We ran PET-MAD-S 1.6 (machine-learned potential) on Ga2YN3 [P-3m1] and found that its min. optical phonon freq. at Γ (imag. as negative) is -111.5 1/cm.
We ran DFT (LDA) on cubic Heusler Mn3Ge (remark: doubtful) and found that its electronic DOS in a window of about ±0.2 eV centered on the Fermi energy is 1.025 states/eV per atom, its mean magnitude of the group velocity on the Fermi surface is 1.756 10⁵ m/s, its degree of spin polarisation around EF is 68.99 % and its largest atomic spin magnetic moment is 2.265 Bohr magnetons. As measured, Mn3Ge (P63/mmc) has an ordered moment of 2.5 μB (for Mn, roughly, at 100 K, by neutron diffraction, on a powder).
When filled skutterudite Fe4GdAs12 is calculated with PBE+U, the mean atomic volume is 17 Å³ per atom.
When AuCoSi4 [R-3m] ((10-10)-plane biaxial strain: +1.6%, cell clamped out of plane) is calculated with DFT (PBE) (remark: doubtful), the strain energy is 6.584 meV atom⁻¹.
When Zn2BaAs2 [Pnma] (uniaxial strain ∥ [100]: -1.5%) is calculated with DFT (LDA), the lattice parameter along the a axis is 9.588 Å, the lattice constant b is 4.204 Å, the unit-cell parameter c is 10.69 Å, the theoretical density is 6.440 g/cm3, the mean nearest-neighbour distance is 2.608 Å and the shortest As–neighbor distance in the first coordination shell is 2.448 Å. Measurements on Zn2BaAs2 (Pnma) find a = 10.01, b = 4.246, c = 10.91 Å (diffraction, on the paper's own axes).
We ran DFT (r2SCAN) on Al2Co4NbTi [Pmm2] and found that its electronic DOS in a window of about ±0.2 eV centered on the Fermi energy is 0.837 states/eV per atom.
When BiPb [C2/m] is calculated with DFT (PBE), the formation energy from the elements is 0.1 eV per atom.
When rock-salt scandium nitride (+3% equibiaxial strain in (001)) is calculated with DFT (PBE), the theoretical density is 4.085 g/cm3, the mean nearest-neighbour distance is 2.221 Å, the shortest N–neighbor distance in the first coordination shell is 2.221 Å, the distance from nitrogen to the furthest atom in its first coordination sphere is 2.323 Å and the εzz (z normal to the (001) plane) is -1.531 %. In experiments on unstrained ScN (cubic, Fm-3m), the density is 4.21 g/cm³ (theoretical density).
When AlRuBi2O6 [Fm-3m] (under 4 GPa) is calculated with DFT (PBEsol) (remark: doubtful), the largest atomic spin magnetic moment is 0.389 Bohr magnetons.
We ran DFT (LDA) on MgCaAsCl [Pmm2] (remark: doubtful) and found that its arithmetic mean of the Voigt and Reuss shear moduli is 29.17 GPa, its Young's modulus (Voigt–Reuss–Hill average) is 72.29 GPa, its isotropic Poisson ratio (VRH) is 0.239, its polycrystalline longitudinal sound velocity is 5.138 km s⁻¹, its S-wave velocity of the polycrystalline material is 3.009 km s⁻¹ and its ΘD (elastic) is 351.7 K.
When Nb3Ta2N5 [C2/m] (under 4 GPa) is calculated with SevenNet-l3i5 (machine-learned potential), the mean atomic volume is 11 Å³ per atom.
We ran PW91 on D03 triiron aluminide (remark: without LO-TO splitting) and found that its highest Γ-point phonon frequency is 352 1/cm.
We ran DFT (PBE) on ZnMn2CdSe4 [Pm] and found that its largest atomic spin magnetic moment is 4.096 Bohr magnetons.
We ran DFT (LDA) on B3P2N [Cmc2_1] (remark: doubtful: it includes the strain energy of another functional's geometry) and found that its formation energy from the elements is -0.5 eV per atom.
When a sheet of Sb4Se3Te3 (+4.5% biaxial strain in its plane) is calculated with DFT (r2SCAN) (remark: doubtful), the harmonic mean of the directional hole effective masses is 1.101 m_e.
When a free-standing 2D crystal of SnSSe is calculated with DFT (PBEsol), the lattice parameter along the a axis is 3.724 Å, the mean nearest-neighbour distance is 2.626 Å and the distance between the outermost atomic planes is 3.063 Å.
When ReO3-type tungsten trioxide (uniaxial strain ∥ [111]: -1.5%) is calculated with DFT (PBE), the strain energy is 1.854 meV atom⁻¹ and the uniaxial stress σ (positive in tension) is -2.809 GPa.
We ran DFT (PBEsol) on TlCs4F5 [C2/m] and found that its formation energy from the elements is -2.7 eV per atom.
When MgHg2O3 [Cmc21] is calculated with DFT (r2SCAN) (remark: doubtful: it includes the strain energy of another functional's geometry), the formation energy from the elements is -1.1 eV per atom.
When WHfO5 [Pm] (shear strain of +1.2% between the [010] and [001] directions) is calculated with AM05, the harmonic mean of the directional hole effective masses is 1.996 m_e, the strain energy is 0.239 meV atom⁻¹ and the shearing stress is 0.507 GPa.
We ran DFT (PBE) on CoCu2 [P-3m1] and found that its formation energy from the elements is 0.1 eV per atom.
We ran WC on Ga3AsSb2 [Imm2] (uniaxial strain ∥ [010]: +1%) and found that its calculated Eg is 0.0 eV.
We ran DFT (r2SCAN) on WTi [Cmmm] (uniaxial strain ∥ [010]: +1.5%) and found that its min. optical phonon freq. at Γ (imag. as negative) is 147.1 1/cm.
We ran DFT (PBEsol) on Al3P2As [P-3m1] and found that its electronic DOS in a window of about ±0.2 eV centered on the Fermi energy is 0.294 states/eV per atom.
When Sr2Ge2As3Cl3 [Cm] is calculated with MACE-MPA-0 (machine-learned potential) (remark: doubtful: it relaxed to a cell whose proportions differ from the given one's by over 8%), the bulk modulus B0 is 17 GPa.
We ran PW91 on BiYLi2S4 [C2/m] and found that its calculated lowest direct bandgap is 2.452 eV.
When Al3Nb4C6 [P6_3/mmc] is calculated with DFT (PBE), the electronic DOS in a window of about ±0.4 eV centered on the Fermi energy is 0.220 states/eV per atom.
We ran DFT (PBE) on Ag2Mg [P6_3/mmc] (remark: doubtful: it includes the strain energy of another functional's geometry) and found that its total-energy difference E − E_Fd-3m is -0.34 meV atom⁻¹.
We ran hybrid DFT (HSE06) on MgZn3O4 [Pmm2] and found that its calculated Eg is 2.8 eV. Experiment gives Mg0.25Zn0.75O (alloy, wurtzite, P63mc) a band gap of 3.8 eV (film, 300 K, optical absorption).
When La2Au2GeIn [P3m1] is calculated with DFT (PBE), the electronic DOS in a window of about ±0.2 eV centered on the Fermi energy is 0.659 states/eV per atom.
We ran DFT (PBEsol) on Sn8AuAg [C222] (in the unit cell of NiAuSn8) and found that its electronic DOS in a window of about ±0.2 eV centered on the Fermi energy is 0.422 states/eV per atom.
When AlInZn3O6 [R3m] is calculated with DFT (r2SCAN), the lattice parameter along the a axis is 3.253 Å, the unit-cell parameter c is 41.37 Å, the theoretical density is 5.703 g/cm3, the mean nearest-neighbour distance is 1.953 Å, the shortest O–neighbor distance in the first coordination shell is 1.875 Å and the distance from oxygen to the furthest atom in its first coordination sphere is 2.181 Å.